First-principles data

delafossite InAgO2(01-12) surface; r2SCAN+rVV10; E_vac − E_VBM: 5.5 eV
Ba2Ir3O8 (C2/m), (100) surface; r2SCAN meta-GGA; E_vac − E_VBM: 1.6 eV
merwinite (MgCa3Si2O8), (1 0 0) face; r2SCAN meta-GGA; E_vac − E_VBM: 6.5 eV
BiCa3P(1 1 0) surface (Pm-3m); r2SCAN+rVV10; E_vac − E_VBM: 2.6 eV
In2SrI8(1 1 0) surface (C2/m); r2SCAN+rVV10; E_vac − E_VBM: 6.8 eV
Tl2NiMn2O6 (R-3), (0001) surface; r2SCAN meta-GGA; E_vac − E_VBM: 4.3 eV
α-MnTe(20-23) surface; r2SCAN meta-GGA; E_vac − E_VBM: 4.8 eV [lab value: MnTe (P63mc): ionisation energy = 5 eV (film, UPS work function plus XPS valence-band maximum)]
Li2Sn(OH)6 (P21/c), (011) surface; r2SCAN meta-GGA; E_vac − E_VBM: 6.3 eV
Bi2O2S(0 1 0) surface (Pnnm); r2SCAN+rVV10; E_vac − E_VBM: 5.7 eV
NbCuF6(01-12) surface (R-3); r2SCAN+rVV10; E_vac − E_VBM: 5.5 eV
MgSeO3(0 0 1) surface (Pnma); r2SCAN+rVV10; E_vac − E_VBM: 6.7 eV
ZnGeO3 ilmenite(0001) surface; r2SCAN meta-GGA; E_vac − E_VBM: 6.7 eV
NiGeO2 (P21), (101) surface; r2SCAN+U; E_vac − E_VBM: 4.8 eV
Sr2NI(10-14) surface (R-3m); r2SCAN meta-GGA; E_vac − E_VBM: 3.5 eV
TaZrFeO6(1 1 0) surface (P42nm); r2SCAN+U; E_vac − E_VBM: 7.3 eV
TaLa6O12(21-31) surface (R-3); r2SCAN meta-GGA; E_vac − E_VBM: 5.3 eV